First-principles data

formula; space group; theory; bulk modulus B0 [GPa]; expt.
TlBS2; R-3m; r2SCAN meta-GGA; 22; -
zirconium monobromide (ZrBr); R-3m; r2SCAN+rVV10; 42; -
GaMn4Hf; F-43m; r2SCAN meta-GGA; 82; -
InLaSb2; P4/mmm; r2SCAN+rVV10; 59; -
In2AuLa6; P-62m; r2SCAN meta-GGA; 36; -
zirconium trisulfide (ZrS3); P21/m; r2SCAN+rVV10; 43; -
Y3La3CaSe8; R-3m; r2SCAN+rVV10; 69; -
NiFe3P4; Pm; r2SCAN meta-GGA; 162; -
C14H18F2N6O6; P-1; r2SCAN+rVV10; 19; -
KF; Fm-3m; r2SCAN meta-GGA; 35; bulk modulus = 34.2 GPa (4.2 K)
CuInHfS3; P21/m; r2SCAN meta-GGA; 41; -
TaGa2Sr3O9; P-3m1; r2SCAN meta-GGA; 173; -
Bi4Pd3CaBa2; P-4m2; r2SCAN+rVV10; 58; -
Ir2YCaGe4; Immm; r2SCAN meta-GGA; 123; -
SnAu2AgBa; I-4m2; r2SCAN meta-GGA; 68; -
InCo2U2; P4/mbm; r2SCAN meta-GGA; 90; -
ZnFe2; Cmcm; r2SCAN meta-GGA; 149; -
MnHfP; Pnma; r2SCAN meta-GGA; 177; -
AlCu2Ba2F11; P32; r2SCAN meta-GGA; 62; -
Ag10Si4O13; P-1; r2SCAN meta-GGA; 73; -
Sc4Pd3Pt2; C2/m; r2SCAN meta-GGA; 131; -
AuCa2As; Amm2; r2SCAN+rVV10; 57; -
BiAu5Ag; P4/mmm; r2SCAN meta-GGA; 106; -
Al4Cu3Rh; P4/mmm; r2SCAN meta-GGA; 151; -
Ga8CoTb2; P4/mmm; r2SCAN meta-GGA; 87; -
Sc4GeTe3; Cmmm; r2SCAN meta-GGA; 69; -
Hf3VZn8; R3m; r2SCAN meta-GGA; 123; -
cesium hexabromouranate(IV) (Cs2UBr6); Fm-3m; r2SCAN+U; 11; -
C6H6N2O4; Pc; r2SCAN+rVV10; 19; -
ZnCaBaSb2; Cmc21; r2SCAN+rVV10; 41; -
MgIBr; C2/m; r2SCAN+rVV10; 19; -
MgOs3B4; Cmcm; r2SCAN meta-GGA; 290; -